First-principles data

| Crystal | Symmetry | Case | Functional | Remark | Result | measured |
|---|---|---|---|---|---|---|
| Ba2 O6 Pb1 Ti1 | Amm2, no. 38 | - | MACE-MPA-0 (machine-learned potential) | - | shear modulus (Hill average) 48.26 GPa; Young's modulus (Hill average) 121.5 GPa; Poisson's ratio (Hill average) 0.259; longitudinal speed of sound in a polycrystal 4.674 km/s; transverse speed of sound in a polycrystal 2.665 km/s; elastic Debye temperature 355.3 K | - |
| Ca1 Cs1 H3 | Pm-3m, no. 221 | biaxially strained by +2% in the (111) plane, cell otherwise fixed | LDA | - | lowest optical phonon at the zone centre (negative if imaginary) 110.0 cm⁻¹; mean electronic relative permittivity 3.751; long-wavelength refractive index (mean over directions) 1.937; birefringence (extraordinary less ordinary index) 0.003 | - |
| PdNi5GeSi5 | Pmm2 | - | PBE | - | calculated band gap 0.00 eV | - |
| orthorhombic Cu2GeSe3 | Imm2 | +1% biaxial strain in the (001) plane | PBEsol | - | volume 21.2 Å³/atom | unstrained Cu2GeSe3 (Cc): volume 21.48 Å³/atom (293 K, diffraction) |
| Ag1 W3 | P2/m, no. 10 | pressurized to 2.5 GPa | PBE | - | longest distance from W to its first shell of neighbours 3.333 Å; change in volume -1.051 % | - |
| Ta5Ge3 | I4/mcm | +3.6% biaxial strain in the (001) plane | PBEsol | - | lattice constant a 6.839 Å; lattice constant c 11.63 Å; density 13.71 g/cm³; mean distance to the nearest neighbour 2.668 Å; shortest distance from Ge to its first shell of neighbours 2.647 Å; longest distance from Ge to its first shell of neighbours 2.907 Å | unstrained Ta5Ge3 (α, tetragonal, I4/mcm): a = 6.6, c = 12.01 Å |
| O9 Ru1 Sr3 Ti1 Zr1 | P3m1, no. 156 | [0001] axis strained uniaxially by -0.8% | PBEsol | - | lattice constant a 5.624 Å; lattice constant c 6.835 Å; density 5.739 g/cm³; mean distance to the nearest neighbour 2.116 Å; shortest distance from Ru to its first shell of neighbours 1.945 Å; longest distance from Ru to its first shell of neighbours 1.968 Å | - |
| Zr4Al3C6 | P63/mmc | at 10 GPa | r2SCAN | - | change in volume -4.295 % | - |
| Al1 Fe1 O6 Y2 | Fm-3m, no. 225 | pressurized to 10 GPa | PBE | - | volume 9.9 Å³/atom | - |
| N2 Si1 Zn1 | P3m1, no. 156 | - | WC | - | volume 10.5 Å³/atom | - |
| Hf2 Se10 Sn1 Zr2 | R-3m, no. 166 | - | PBEsol | - | density of states within about 0.4 eV of the Fermi level 0.334 states/eV per atom | - |
| Co1 Nb1 S4 | - | 2D sheet, uniaxially strained by +1.5% along a shortest lattice vector, transverse dimensions unchanged | HSE06 | doubtful: the step to a band edge, which was taken from another method's bands, may not hold here | ionization energy 6.18 eV | - |